Simulation summary

LuIn3 [Pm-3m] was studied in r²SCAN (remark: doubtful), where its mean Fermi velocity equals 7.538 10⁵ m/s.
Within MACE-MPA-0 (machine-learned potential), 3C-CSi (-1.6% [110] uniaxial strain) is found to have an energy relative to the unstrained cell of 3.434 meV/atom and a uniaxial stress, positive in tension of -6.555 GPa.
Within PET-OMat-S (machine-learned potential), CoGeSi [F-43m] is found to have a lowest optical phonon at the zone centre (negative if imaginary) of 231.2 cm⁻¹.
PbSn3Te4 [Pm-3m] was studied in GGA-PBEsol, where its density equals 7.052 g/cm³, its mean distance to the nearest neighbour equals 3.162 Å, its lattice constant a equals 6.323 Å, its mean distance from Pb to its 6 nearest neighbours equals 3.162 Å and its mean distance from Sn to its 6 nearest neighbours equals 3.162 Å.
Within GGA-PBEsol, bcc K (-0.8% equibiaxial strain in (110)) is found to have a density of states within about 0.2 eV of the Fermi level of 0.733 states/eV per atom, a mean Fermi velocity of 8.360 10⁵ m/s, a Drude plasma energy (mean over directions) of 4.235 eV, a resistivity times mean free path, ρλ (mean over directions) of 21.72 10⁻¹⁶ Ω m², an energy relative to the unstrained cell of 0.150 meV/atom and a mean in-plane stress, positive in tension of -0.052 GPa. In the lab, unstrained K (Im-3m) shows a plasma energy of 3.94 eV (from optical plasma edge, core polarisation neglected).
Within GGA-PBEsol, L21 InNi2Zr is found to have a volume of 15.1 Å³/atom.
OZn (+1.6% biaxial strain in (0001), no Poisson relaxation) was studied in WC, where its mean electron effective mass equals 0.14 m_e. When unstrained OZn (P63mc) is measured, the electron mass is 0.24 m_e (298 K).
AlB2-type B2Hf (P = 2.5 GPa) was studied in PET-MAD-S 1.6 (machine-learned potential), where its volume equals 9.6 Å³/atom. In experiments on B2Hf (P6/mmm) at ambient pressure, the volume is 9.90 Å³/atom (diffraction).